Ta3Pd in Cmmm (at 12 GPa) was studied in MN12-L, where its density of states within about 0.2 eV of the Fermi energy equals 0.854 states/eV per atom and its average electron speed at the Fermi level equals 4.426 10⁵ m/s.

Within PBEsol, Mn<sub>3</sub>Pt<sub>5</sub> in P4/mmm, No. 123 (remark: not the ground state) is found to have a density of states within about 0.2 eV of the Fermi energy of 0.958 states/eV per atom, an electron spin polarization in an energy window around E<sub>F</sub> of 32.68 %, a G<sub>Hill</sub> of 70.58 GPa, a modulus of elasticity (Hill average) of 189.5 GPa, an elastic stiffness constant C<sub>11</sub> of 327.8 GPa and an elastic stiffness constant C<sub>12</sub> of 89.43 GPa.

Within PBEsol, Fe2Co3Pt4 in C2/m is found to have a density of states within about 0.2 eV of the Fermi energy of 0.923 states/eV per atom, an electron spin polarization in an energy window around E<sub>F</sub> of -49.87 % and a maximum atom-resolved spin moment of 2.928 μB.

CoIn<sub>2</sub>Ni<sub>2</sub> in I4mm, No. 107 was studied in PBEsol, where its density of states within about 0.2 eV of the Fermi energy equals 0.857 states/eV per atom, its electron spin polarization in an energy window around E<sub>F</sub> equals -41.15 % and its maximum atom-resolved spin moment equals 1.314 μB.

Within LDA, Nb<sub>2</sub>Ti<sub>2</sub>BiSb in I4mm, No. 107 is found to have a density of states within about 0.2 eV of the Fermi energy of 0.736 states/eV per atom.

Within HSE06, Ta<sub>4</sub>B<sub>3</sub>P in R-3m, No. 166 (with the lattice vectors of Ta<sub>4</sub>C<sub>3</sub>P) is found to have a density of states within about 0.2 eV of the Fermi energy of 0.257 states/eV per atom.

WFe<sub>3</sub>Si<sub>2</sub> in P4/mmm, No. 123 was studied in r2SCAN, where its density of states within about 0.2 eV of the Fermi energy equals 0.401 states/eV per atom.

Within r2SCAN, Li8Cu in I4/mmm (+2% biaxial strain in the (100) plane) is found to have a density of states within about 0.2 eV of the Fermi energy of 0.434 states/eV per atom.

AlB2-type CrB<sub>2</sub> ((0001) plane strained biaxially by +3%, remaining dimensions unchanged) was studied in BEEF-vdW, where its density of states within about 0.2 eV of the Fermi energy equals 0.690 states/eV per atom, its average electron speed at the Fermi level equals 2.831 10⁵ m/s, its electron spin polarization in an energy window around E<sub>F</sub> equals 54.82 % and its maximum atom-resolved spin moment equals 1.711 μB. Measurements on unstrained CrB2 (hexagonal C32 (AlB2-type), P6/mmm) find an ordered moment of 0.5 μB (single crystal, for Cr, neutron scattering).

Within LDA, LaLuN<sub>2</sub> in P4/mmm, No. 123 (remark: doubtful: the average over energy may be far from the value at the Fermi level itself, and can even change the other way) is found to have a density of states within about 0.2 eV of the Fermi energy of 0.135 states/eV per atom.

Within PBEsol, Al<sub>3</sub>Sb<sub>2</sub>Se in Immm, No. 71 (with the lattice vectors of Sc<sub>3</sub>Sb<sub>2</sub>Se) is found to have a density of states within about 0.2 eV of the Fermi energy of 0.284 states/eV per atom, a G<sub>Hill</sub> of 35.61 GPa, a modulus of elasticity (Hill average) of 88.33 GPa, a Poisson's ratio from the Hill-averaged bulk and shear moduli of 0.240, a longitudinal acoustic velocity (polycrystalline average) of 4.617 km s⁻¹ and a polycrystalline transverse sound velocity of 2.700 km s⁻¹.

Y<sub>3</sub>PbC in Pm-3m, No. 221 was studied in r2SCAN, where its density of states within about 0.2 eV of the Fermi energy equals 0.455 states/eV per atom.

Within MS-PBEl, Ti<sub>5</sub>Mo<sub>4</sub>Fe in P4/mmm, No. 123 is found to have a density of states within about 0.2 eV of the Fermi energy of 1.273 states/eV per atom.

Within OFR2, MnPt7 in I4/mmm is found to have a density of states within about 0.2 eV of the Fermi energy of 1.090 states/eV per atom, an electron spin polarization in an energy window around E<sub>F</sub> of 19.84 % and a maximum atom-resolved spin moment of 3.822 μB.

Within BLYP, Sc<sub>4</sub>Pd<sub>5</sub>In in P4/mmm, No. 123 is found to have a density of states within about 0.2 eV of the Fermi energy of 0.645 states/eV per atom.

Within r2SCAN, Y<sub>2</sub>FePt<sub>3</sub>Si<sub>4</sub> in P-4m2, No. 115 is found to have a density of states within about 0.2 eV of the Fermi energy of 0.349 states/eV per atom, a G<sub>Hill</sub> of 73.09 GPa, a modulus of elasticity (Hill average) of 191.6 GPa, an elastic stiffness constant C<sub>11</sub> of 260.6 GPa, an elastic stiffness constant C<sub>12</sub> of 104.9 GPa and an elastic stiffness constant C<sub>13</sub> of 134.5 GPa.

Within LAK, A15 Cr<sub>3</sub>Ge is found to have a density of states within about 0.2 eV of the Fermi energy of 0.747 states/eV per atom.

MgZrPd<sub>2</sub> in Cmmm, No. 65 (biaxial ε<sub>∥</sub> = +4.5%, (100) plane) was studied in revTPSS, where its density of states within about 0.2 eV of the Fermi energy equals 0.754 states/eV per atom.

Within vdW-DF-cx, ZrPt<sub>2</sub>SSe<sub>5</sub> in P3m1, No. 156 is found to have a density of states within about 0.2 eV of the Fermi energy of 0.140 states/eV per atom.

In<sub>3</sub>GeBi in P2<sub>1</sub>/m, No. 11 (with the lattice vectors of In<sub>3</sub>SnBi) was studied in PBEsol (remark: doubtful), where its density of states within about 0.2 eV of the Fermi energy equals 0.323 states/eV per atom.

Within r2SCAN, Ni<sub>3</sub>N in P6<sub>3</sub>22, No. 182 is found to have a density of states within about 0.2 eV of the Fermi energy of 0.569 states/eV per atom.

Ru5Pt4 in I4/mmm (+3% uniaxial strain along [110]) was studied in LDA (VWN), where its density of states within about 0.2 eV of the Fermi energy equals 0.910 states/eV per atom.

ScTiPbN in P-3m1, No. 164 was studied in LDA (VWN), where its density of states within about 0.2 eV of the Fermi energy equals 0.474 states/eV per atom.

Within v2-sregTM, C15 PuNi<sub>2</sub> in Fd-3m, No. 227 is found to have a density of states within about 0.2 eV of the Fermi energy of 1.753 states/eV per atom, an electron spin polarization in an energy window around E<sub>F</sub> of 72.34 % and a maximum atom-resolved spin moment of 4.982 μB.

double perovskite Ba<sub>2</sub>CuOsO<sub>6</sub> (biaxial ε<sub>∥</sub> = -4.5%, (001) plane) was studied in r2SCAN, where its density of states within about 0.2 eV of the Fermi energy equals 0.535 states/eV per atom, its electron spin polarization in an energy window around E<sub>F</sub> equals 59.62 % and its maximum atom-resolved spin moment equals 1.047 μB.

Within HSEsol, CdSe<sub>2</sub> in Fm-3m, No. 225 is found to have a density of states within about 0.2 eV of the Fermi energy of 0.607 states/eV per atom and an average electron speed at the Fermi level of 8.575 10⁵ m/s.

UPTe in I4/mmm, No. 139 was studied in LDA (VWN), where its density of states within about 0.2 eV of the Fermi energy equals 2.108 states/eV per atom, its electron spin polarization in an energy window around E<sub>F</sub> equals 69.63 % and its maximum atom-resolved spin moment equals 1.333 μB. Experiment gives it an ordered moment of 1.4 μB (UGeTe type, for U).

Rh2VAl in Fm-3m was studied in vdW-DF-cx, where its density of states within about 0.2 eV of the Fermi energy equals 1.340 states/eV per atom, its average electron speed at the Fermi level equals 1.815 10⁵ m/s, its electron spin polarization in an energy window around E<sub>F</sub> equals 61.47 % and its maximum atom-resolved spin moment equals 1.129 μB.

Within r2SCAN, V<sub>3</sub>Mo<sub>4</sub> in I4/mmm, No. 139 (biaxial ε<sub>∥</sub> = -0.75%, (110) plane) is found to have a density of states within about 0.2 eV of the Fermi energy of 0.590 states/eV per atom, a ΔE vs. the undeformed cell of 1.807 meV/atom and an avg. in-plane stress (+ = tension) of -2.509 GPa.

Within HISS+SOC, ScZr2Au3Al3 in Amm2 (on the lattice of ScZr2Cu3Al3) is found to have a density of states within about 0.2 eV of the Fermi energy of 0.243 states/eV per atom.

Pb<sub>2</sub>SiC in R3m, No. 160 was studied in OFR2, where its density of states within about 0.2 eV of the Fermi energy equals 0.318 states/eV per atom.

Mn<sub>3</sub>Al<sub>4</sub> in I4/mmm, No. 139 was studied in r2SCAN, where its density of states within about 0.2 eV of the Fermi energy equals 0.437 states/eV per atom, its electron spin polarization in an energy window around E<sub>F</sub> equals -24.45 % and its maximum atom-resolved spin moment equals 3.444 μB.